Simulation summary

alpha-lithium nitride, (0001)-plane biaxial strain: -2% by r2SCAN -> static dielectric constant κ 9; vs measured: unstrained Li3N (P6/mmm): static permittivity 10.5 (in the basal plane, infrared reflectivity)
VCu3S3Te (R3m) by PBEsol (remark: doubtful) -> static dielectric constant κ 9
CaAsP2 (P-1) by PBEsol (remark: doubtful: it relaxed to a cell whose proportions differ from the given one's by over 8%) -> static dielectric constant κ 20
AlOsNbMg (F-43m) by N12 (remark: doubtful) -> static dielectric constant κ 59